Calculated properties

Sc5AgSeS7 (R3m) by HSE06 hybrid DFT → V/N 23 Å^3/atom
rock-salt TaN by PET-OMat-S (machine-learned potential) → V/N 11 Å^3/atom; vs measured: TaN (P6/mmm): volume = 11.28 Å³/atom (diffraction)
SbN9 (R-3) by DFT-LDA → V/N 13 Å^3/atom
Tl$_2$MnSiTe$_4$ (I$\bar{4}$2m) by HSE06 hybrid DFT → V/N 32 Å^3/atom
HfTa3N4 (C2/m) by DFT (PBEsol) → V/N 11 Å^3/atom
indium gallium sulfide InGaS$_3$ (Cmc2$_1$) by PET-OMAD-S+D3(BJ) (machine-learned potential) → V/N 21 Å^3/atom
intermetallic RhCuAl$_4$ (C2/m) by HSE06 hybrid DFT → V/N 14 Å^3/atom
C13H6F3I2N (P212121), at 2 GPa by r2SCAN+D3(BJ) → V/N 12 Å^3/atom; vs measured: C13H6F3I2N (P212121) at ambient pressure: volume = 13.91 Å³/atom (120 K, diffraction)
CClN (P4/nmm) by HSE06+D3 → V/N 22 Å^3/atom; vs measured: CClN (Pmmn): volume = 21.63 Å³/atom (diffraction)
HfZr$_2$SiO$_8$ (Pmmn) by r2SCAN meta-GGA → V/N 11 Å^3/atom
CdHg3Mg4S2Se6 (Cm), -2% uniaxial strain along [010] by DFT (PBEsol) → V/N 26 Å^3/atom
potassium hafnium lead selenide KHf$_2$PbSe$_6$ (C2/c) by DFT (PBEsol) → V/N 28 Å^3/atom
ordered Si$_{0.5}$Ge$_{0.5}$S$_2$ (P1) by MACE-MPA-0 (machine-learned potential) → V/N 24 Å^3/atom
intermetallic Rh$_7$Zn (Fm$\bar{3}$m) by DFT (PBEsol) → V/N 13 Å^3/atom
Rb$_2$PuO$_2$Cl$_4$ (C2/m) by DFT (PBEsol) → V/N 26 Å^3/atom; vs measured: volume = 26.12 Å³/atom (100 K, diffraction)
gold copper gallium sulfide AuCu$_2$GaS$_4$ (I$\bar{4}$2m), biaxially strained by +1% in the (001) plane by DFT (PBEsol) → V/N 19 Å^3/atom
intermetallic V$_2$Mn$_3$Au (P6$_3$/mmc) by MACE-MPA-0 (machine-learned potential) → V/N 13 Å^3/atom
niobium chromium osmium boride Nb$_4$CrOsB$_4$ (P4/m) by MACE-MPA-0 (machine-learned potential) → V/N 12 Å^3/atom
Sn3SeTe2 (C2/c), -2.4% biaxial strain in the (001) plane by r2SCAN meta-GGA → V/N 30 Å^3/atom
PbS2 (P63mc) by r2SCAN+rVV10 → V/N 24 Å^3/atom
ordered Cs$_{0.5}$Rb$_{0.5}$LaO$_2$ (P$\bar{6}$m2) by MACE-MPA-0 (machine-learned potential) → V/N 21 Å^3/atom
intermetallic Cd$_3$In$_2$Al (Cmmm), biaxially strained by -1.2% in the (001) plane by r2SCAN meta-GGA → V/N 23 Å^3/atom
copper bismuth indium selenide Cu$_2$BiInSe$_4$ (I$\bar{4}$2m) by MS2 → V/N 26 Å^3/atom
Ga$_4$BAs$_4$Sb (R3m) by PET-MAD-S 1.6 (machine-learned potential) → V/N 22 Å^3/atom
cobalt ruthenium nickel silicide CoRu$_2$Ni$_3$Si$_6$ (P4mm) by DFT (PBEsol) → V/N 12 Å^3/atom
Pt$_3$ZrTeSe$_7$ (P3m1), P = 1 GPa by rev-vdW-DF2 → V/N 22 Å^3/atom
ordered RbPt$_2$Se$_{0.5}$S$_{2.5}$ (Cm) by r2SCAN meta-GGA → V/N 25 Å^3/atom
C$_6$H$_6$In$_2$F$_2$Se$_4$ (P$\bar{1}$), P = 1 GPa by PET-OMAD-S+D3(BJ) (machine-learned potential) → V/N 14 Å^3/atom
SrCuO2 (Cmcm), at 20 GPa by DFT (PBEsol) → V/N 12 Å^3/atom
Cu$_2$CrSiSe$_4$ (Pmn2$_1$), biaxially strained by +1.2% in the (100) plane by r2SCAN meta-GGA → V/N 22 Å^3/atom
magnesium hafnium nitride MgHf$_2$N (R3m) by MACE-MPA-0 (machine-learned potential) → V/N 17 Å^3/atom
ordered Ga$_{0.125}$Al$_{0.875}$P$_{0.25}$As$_{0.75}$ (Pm), biaxially strained by +2% in the (100) plane by HSE06 hybrid DFT → V/N 23 Å^3/atom